First-principles data

HSE06 gives ordered Mg₀.₂₅Cd₀.₂₅Zn₀.₅O (I4̄m2) (+3% biaxial strain in the (001) plane, other dimensions held) a computed lowest direct bandgap of 3.126 eV. HISS gives MnSiO3 (R-3) (+0.8% biaxial strain in the (0001) plane) a computed lowest direct bandgap of 6.710 eV, a largest local spin magnetic moment μ_spin of 4.360 μB, a ΔE vs. the undeformed cell of 1.970 meV per atom and an average in-plane normal stress (+ tensile, − compressive) of 4.181 GPa. BEEF-vdW gives In2Al2PAs3 (R3m) a computed lowest direct bandgap of 0.504 eV. r2SCAN predicts that CsH2SI (Pmma) (on the lattice of RbH2SI) has a computed lowest direct bandgap of 4.538 eV. HSE06 gives wurtzite SiGe (P63mc) (+2.4% shear strain between [11-20] and [0001]) a computed lowest direct bandgap of 1.035 eV, a ΔE vs. the undeformed cell of 1.956 meV per atom and a shear component of the stress tensor of 1.222 GPa. GW (G₀W₀@HSE06) predicts that InPS₃Se (P1) (-3% uniaxial strain along [001]) has a computed lowest direct bandgap of 3.921 eV. HSE06 gives Tl₂BiOF₅ (I4mm) a computed lowest direct bandgap of 3.663 eV. r2SCAN gives Pb4HgSe3Te2 (R3m) a computed lowest direct bandgap of 0.838 eV. evGW0@r²SCAN predicts that ordered Cd₀.₂₅Hg₀.₂₅Zn₀.₅S (Cm) has a computed lowest direct bandgap of 2.185 eV. HSE06 gives ordered Cs₀.₂₅Rb₀.₇₅HSe (P1) (-3% uniaxial strain along [100], other dimensions held) a computed lowest direct bandgap of 3.668 eV. HSE06 predicts that BaLaNO (R3m) has a computed lowest direct bandgap of 1.947 eV. TPSS predicts that Ge3SiO8 (C2/m) has a computed lowest direct bandgap of 2.563 eV. B1WC gives Zn₆ZrO₈ (Fm3̄m) a computed lowest direct bandgap of 2.641 eV. HSE06+D3(BJ) predicts that CH₅NO₂ (Pc) (at 2 GPa) has a computed lowest direct bandgap of 6.412 eV. HSE06 predicts that wurtz-stannite Cu₂CdSiSe₄ (+1% uniaxial strain along [010]) has a computed lowest direct bandgap of 1.586 eV, a ΔE vs. the undeformed cell of 0.454 meV per atom and a uniaxial stress (tension positive) of 0.644 GPa. r2SCAN gives wurtzite AlAs (-2.4% uniaxial strain along [0001]) a computed lowest direct bandgap of 2.009 eV. In the lab, unstrained AlAs (zincblende, F-43m) shows a smallest direct gap of 2.95 eV (300 K). LDA predicts that ordered Rb₀.₅K₀.₅CaP (P4mm) has a computed lowest direct bandgap of 1.577 eV. HSE06 predicts that ZnP₂ (Pna2₁) has a computed lowest direct bandgap of 2.580 eV. Experimentally, ZnP2 (P41212) has a smallest direct gap of 2.46 eV (optical spectra). HSEsol predicts that Cs2SnHgBr6 (R-3) has a computed lowest direct bandgap of 1.687 eV. HSE06 predicts that Ag₂MgGeS₂Te₂ (Fmm2) has a computed lowest direct bandgap of 0.849 eV. HSE06 predicts that ordered Sr₀.₅Ca₀.₅PbO₃ (Pmc2₁) has a computed lowest direct bandgap of 1.563 eV. r2SCAN predicts that CsAgTe (P6̄m2) has a computed lowest direct bandgap of 0.969 eV. PBEsol predicts that ScAgS₂ (P3m1) has a computed lowest direct bandgap of 1.891 eV. HSE06 predicts that RbBaSrO6I (R3) has a computed lowest direct bandgap of 3.870 eV.